{"compound": "K2Na2Mg3H10", "space_group": "I4/mmm", "method": "r2SCAN", "calculated band gap [eV]": 3.83}
{"compound": "zincblende gallium(III) antimonide", "space_group": "F-43m", "method": "r²SCAN+rVV10", "density [g/cm^3]": 5.59, "formation energy ΔEcp relative to the most competing phases [meV per atom]": -206, "atomisation energy per atom [eV atom⁻¹]": 3.12, "expt.": "density = 5.614 g/cm³ (zincblende), cohesive energy = 138.6 kcal/mol"}
{"compound": "Sr2BiCuO6", "space_group": "C2/m", "method": "r2SCAN", "density [g/cm^3]": 6.95, "formation energy ΔEcp relative to the most competing phases [meV per atom]": 72, "atomisation energy per atom [eV atom⁻¹]": 4.47, "DOS at EF [per eV per atom]": 0.03}
{"compound": "P-doped Si with a dopant concentration of 3×10¹⁴/cm³ and −0.55% strain", "method": "VASP (PBEsol)", "remark": "the next with an even envelope", "splitting ΔE to the next level [meV]": 4.66}
{"compound": "dithulium trisulfide", "space_group": "Pnma", "method": "r2SCAN", "density [g/cm^3]": 7.01, "formation energy ΔEcp relative to the most competing phases [meV per atom]": 30, "expt.": "density = 6.83 g/cm³ (III, Sb2S3 type, single crystal, directly measured density)"}
{"compound": "LaMg2", "space_group": "Fd-3m", "method": "LDA", "density [g/cm^3]": 3.96, "DOS at EF [per eV per atom]": 0.85, "expt.": "density = 3.677 g/cm³"}
{"compound": "Cd3(OH)6·2H2O", "space_group": "C2/m", "method": "r²SCAN+rVV10", "density [g/cm^3]": 4.20, "formation energy ΔEcp relative to the most competing phases [meV per atom]": 6, "atomisation energy per atom [eV atom⁻¹]": 3.54}
{"compound": "lithium borocarbide", "space_group": "P6_3/mmc", "system": "(0001) slab", "method": "r2SCAN", "surface formation energy [J/m^2]": 1.25}
{"compound": "lead(IV) fluoride", "space_group": "I4/mmm", "method": "optB86b-vdW", "volume [A^3/atom]": 15.0, "expt.": "volume = 14.48 Å³/atom (diffraction)"}
{"compound": "GeNa2Pd3", "space_group": "R-3m", "system": "(10-11) slab", "method": "r²SCAN+rVV10", "surface formation energy [J/m^2]": 1.08}
{"compound": "sodium indate", "space_group": "I4_1/amd", "system": "start: r²SCAN", "method": "GW (G0W0 from r²SCAN)", "calculated band gap [eV]": 3.61, "expt.": "NaInO2 (layered structure): band gap = 3.9 eV"}
{"compound": "rutile tin(IV) oxide", "space_group": "P4_2/mnm", "system": "(110) slab", "method": "HSE06, with the vacuum from r²SCAN+rVV10", "IP (HSE06) [eV]": 9.20, "electron affinity (EA) from the HSE06 hybrid functional [eV]": 6.28, "expt.": "SnO2 (P42/mnm): ionisation energy = 7.9 eV (valence band maximum relative to vacuum), electron affinity = 4.8 eV"}
{"compound": "AcGeRh", "space_group": "P4/nmm", "method": "r2SCAN", "magnetic moment per atom [μB per atom]": 0.00}
{"compound": "Ag(100)|MgO|NiO at −1.2% strain", "method": "VASP (PBE+U)", "work function [eV]": 3.69, "ordering energy ΔE [meV]": 49.6, "work of separation per unit area [J/m^2]": 0.331}
{"compound": "β-yttrium(III) fluoride", "method": "an estimate of Ce³⁺'s light (PBEsol ΔSCF and a learned potential's force constants, scaled to measurement)", "predicted energy of the 5d–4f luminescence of Ce³⁺ [eV]": 3.99}
{"compound": "In3KRh", "space_group": "Pm-3m", "method": "r2SCAN", "magnetic moment per atom [μB per atom]": 0.00}
{"compound": "H in W–200 ppm Hf at 280 °C and +0.8 GPa", "method": "PBE with harmonic transition-state theory and trapping", "remark": "positive pressure is hydrostatic tension", "common logarithm of the apparent diffusivity in square meters per second": -8.538, "common logarithm of the permeability in mol/(m s √Pa)": -17.74}
{"compound": "H-Si-CH2-Si-OCH3 dimer configuration subjected to a strain of +2%", "method": "PBE", "strain and steric energy penalty [eV per dimer]": 0.16, "IP [eV]": 3.58}
{"compound": "BrSeTi", "space_group": "P2_1/m", "method": "r²SCAN+rVV10", "volume [A^3/atom]": 23.6}
{"compound": "HNb8P8S8", "space_group": "Cmmm", "system": "no spin", "method": "r2SCAN", "density [g/cm^3]": 5.13, "atomisation energy per atom [eV atom⁻¹]": 5.03, "DOS at EF [per eV per atom]": 0.616}
{"compound": "InSe doped to 10^18.1 cm⁻³ with cadmium and grown at 650 °C with the anion chemical potential a fraction 1 of the way from the anion-poor to the anion-rich limit", "method": "VASP (PBEsol with hybrid band edges)", "log10 hole carrier concentration (cm-3)": 16.01}
{"compound": "Rh(100) exposed to Cu at a flux of 0.1 ML/s at 350 K", "method": "PBE barriers and bonds in kinetic Monte Carlo", "log10 of the island density in cm⁻²": 12.79, "share of the seed surface remaining bare after 1 ML of growth [%]": 7.24}
{"compound": "crystal of CuGaO2 with sodium doping of 10^19.75 per cm³, thermally annealed at 400 °C following 1100 °C growth at anion share 1 and copper share 0 under hydrogen at 10^−2 bar", "method": "Our DFT code (r²SCAN)", "remark": "hydrogen from H2 or its compound with the anion, whichever gives it the lower chemical potential", "log10 hole carrier concentration (cm-3)": 20.17, "log10 dopant solubility [cm^-3]": 20.49, "supersaturation in energy terms [eV]": -0.214}
{"compound": "Ba2NiCu2N2", "space_group": "Cmce", "system": "(010) surface, no spin", "method": "r2SCAN", "surface formation energy [J/m^2]": 0.57}
{"compound": "F7PaRa", "space_group": "P2_1/m", "method": "r2SCAN", "E_form [eV atom⁻¹]": -4.14}
{"compound": "GaSe2Y", "space_group": "R-3m", "method": "r2SCAN", "magnetic moment per atom [μB per atom]": 0.00}
{"compound": "InAs grown at 500 °C with anion share 1, incorporating 47% GaAs and 10^19.3 magnesium atoms per cm³", "method": "VASP (PBEsol with hybrid band edges)", "log10 hole carrier concentration (cm-3)": 18.45, "supersaturation in energy terms [eV]": 0.188}
{"compound": "B1 zinc monoxide", "method": "PBE0", "calculated lowest direct bandgap [eV]": 4.62, "density [g/cm^3]": 6.93, "expt.": "density = 6.91 g/cm³ (rock salt); ZnO (wurtzite, P63mc): band gap = 3.37 eV"}
{"compound": "K2Au", "space_group": "I4/mcm", "method": "PBE", "magnetic moment per atom [μB per atom]": 0.00}
{"compound": "Ir3Ge7-type trimolybdenum heptaantimonide", "system": "(211) slab", "method": "r2SCAN", "workfunction [eV]": 4.48}
{"compound": "CsF2Li", "space_group": "C2/c", "method": "r2SCAN", "E_form [eV atom⁻¹]": -3.02}
{"compound": "6-µm-thick 3C-BP drift layer with a doping concentration of 1 × 10¹⁶ cm⁻³", "method": "Quantum ESPRESSO (PBE)", "remark": "an upper limit", "log10 tunnel current at BV [A/cm²]": -20}